Crystal & Symmetry & Case & Method & Remark & Result & observed \\
\hline
beta-tridymite SiO2 & P63/mmc & - & PBEsol & - & lattice parameter a 5.259 angstrom; cell length c 8.583 angstrom; ρ$_{calc}$ 1.941 g/cm3; mean NN distance 1.610 angstrom & a = 5.03, c = 8.22 Å (high-tridymite, hexagonal), density = 2.2 g/cm³ (high tridymite, high-temperature form) \\
Ba$_3$CoO$_9$V$_2$ & No. 164 & - & PBE+U & - & mean atomic volume 12.9 A^3/atom & - \\
AlCu & No. 221 & fixed NiAl cell & PBEsol & - & density of states within about 0.2 eV of the Fermi energy 0.275 states/eV per atom; average band velocity magnitude at E$_F$ 8.840 10⁵ m/s & - \\
CdCuZnTe$_3$ & Imm2 & - & PBE & - & mean atomic volume 30.6 A^3/atom & - \\
AsBa$_2$BiCd$_2$F$_2$ & No. 99 & +0.5% equibiaxial strain in (001) & PET-MAD-S 1.6+D3(BJ) (machine-learned potential) & - & strain energy E$_s$ 0.258 meV per atom; mean in-plane stress (negative in compression) 0.321 GPa & - \\
H$_6$Li$_2$O$_{10}$SSe & No. 1 & +1.6% equibiaxial strain in (010) & PBEsol & - & mean atomic volume 10.1 A^3/atom & - \\
ZrSiC2 & R3m & +1.5% uniaxial strain along [0001] & r2SCAN & - & average Poisson strain -0.364 % & - \\
CNTi$_2$ & No. 164 & uniaxial strain ε = +2.25% along [0001] & PBE & - & mean atomic volume 10.1 A^3/atom & - \\
P2S3 & Pnma & on the lattice of P2Se3 & PBE+D3(BJ) & - & mean NN distance 2.164 angstrom; avg. 1NN shell distance (S site) 2.357 angstrom & - \\
rock-salt zinc monoxide & No. 225 & - & PBEsol & - & v$_L$ (polycrystal) 6.353 km/s; isotropic aggregate V$_S$ 3.163 km/s; Debye characteristic temperature from elastic data 494.5 K & ZnO (P63mc): longitudinal speed of sound = 6340 m/s, or 6.34 km/s, transverse speed of sound = 2945 m/s (single crystal, thickness shear mode), Debye temperature = 419 K (298 K, from elastic constants, sound velocities) \\
zinc-blende gallium monophosphide & No. 216 & +0.8% equibiaxial strain in (001) & HSE06@PBE & - & theoretical E$_g$^dir 2.307 eV & unstrained GaP (zincblende, F-43m): smallest direct gap = 2.78 eV (300 K) \\
Hf$_3$O$_8$Ti & No. 12 & - & PBE & - & lowest optical-branch frequency at the BZ center (negative for an imaginary mode) 61.97 cm-1; mean electronic dielectric constant ε$_∞$ 5.370 & - \\
CPbSnTi & No. 156 & - & PBEsol & - & density of states within about 0.4 eV of the Fermi energy 0.591 states/eV per atom & - \\
γ-CuI & F-43m & -0.75% biaxial strain in the (111) plane & PBE0 & - & theoretical band gap 2.92 eV & unstrained CuI (γ, zincblende, F-43m): band gap = 3.12 eV (0 K, direct) \\
HfSn$_3$Te$_8$ & No. 166 & - & r2SCAN & - & density of states within about 0.4 eV of the Fermi energy 0.564 states/eV per atom & - \\
Bi4Se3Te3 & Pm & - & GFN1-xTB (tight binding) & - & mean atomic volume 27.2 A^3/atom & - \\
RbSn2P3O12 & R-3 & - & PBEsol & - & mean atomic volume 13.5 A^3/atom & volume = 13.39 Å³/atom (293 K, diffraction) \\
15R-SiC & R3m & - & PBE & - & mean atomic volume 10.5 A^3/atom & SiC (P3m1): volume = 10.35 Å³/atom (diffraction) \\
C$_5$Si$_3$Ti$_2$ & No. 160 & +3% equibiaxial strain in (0001) & r2SCAN & - & mean atomic volume 11.9 A^3/atom & - \\
InGa3Al2P6 & Pm & +1% uniaxial strain along [010] & PBE & - & strain energy E$_s$ 0.796 meV per atom; stress along the uniaxial loading direction (positive for tension) 1.161 GPa & - \\
BaSrTi2O6 & Amm2 & -1.5% uniaxial strain along [001] & PET-MAD-S 1.6 (machine-learned potential) & - & mean atomic volume 12.3 A^3/atom & - \\
CuBr (copper monobromide) & No. 129 & fixed CuI cell & PET-MAD-S 1.6+D3(BJ) (machine-learned potential) & - & lowest optical-branch frequency at the BZ center (negative for an imaginary mode) -26.54 cm-1 & - \\
B2 PdMn & Pm-3m & - & MS2 & not the ground state & theoretical band gap 0.00 eV & PdMn (P4/mmm): band gap = 0 eV (metallic, no gap) \\
Mo$_2$S$_7$SeTa$_2$ & No. 156 & - & PBE+D3(BJ) & - & density of states within about 0.4 eV of the Fermi energy 0.325 states/eV per atom & - \\
BrCl$_4$Li$_5$ & No. 139 & at a pressure of 12 GPa & PBEsol & - & lattice parameter a 3.380 angstrom; cell length c 23.84 angstrom; ρ$_{calc}$ 3.127 g/cm3; mean NN distance 2.342 angstrom; shortest Li–neighbor distance in the first coordination shell 2.317 angstrom; longest center-to-vertex distance in the Li coordination polyhedron 2.478 angstrom & - \\
ScInGa2O6 & Cm & -1% biaxial strain in the (001) plane & PBE & - & mean atomic volume 12.3 A^3/atom & - \\
AlCsSe$_2$ & No. 227 & - & PBEsol & - & G$_{Hill}$ 6.35 GPa; E$_{Hill}$ 17.81 GPa; C$_{11}$ 34.51 GPa; C$_{12}$ 28.72 GPa; C$_{44}$ 10.65 GPa & - \\
HfN$_2$Zr & No. 187 & - & PW91 & doubtful & average band velocity magnitude at E$_F$ 4.635 10⁵ m/s & - \\
AsGa$_3$N$_2$ & No. 44 & - & PBE & - & lattice parameter a 3.482 angstrom; lattice constant b 10.51 angstrom; cell length c 4.929 angstrom; ρ$_{calc}$ 5.744 g/cm3; mean NN distance 2.061 angstrom; shortest As–neighbor distance in the first coordination shell 2.380 angstrom & - \\
As$_4$CoMn & No. 10 & +2% equibiaxial strain in (001), other strain components zero & LDA & - & density of states within about 0.2 eV of the Fermi energy 0.556 states/eV per atom; spin polarisation in the vicinity of the Fermi level -56.44 %; max. atomic spin moment m$_s$ 0.652 μ_B & - \\
Mg$_2$O$_3$Zn & No. 156 & P3m1-type order, 33% pairs of dissimilar atoms & BLYP & doubtful: it includes the strain energy of another functional's geometry & enthalpy of formation -2.45 eV per atom & - \\
Cd2Zn4S3Te3 & Cm & - & r2SCAN & - & shortest Te–neighbor distance in the first coordination shell 2.595 angstrom; longest center-to-vertex distance in the Te coordination polyhedron 2.804 angstrom & - \\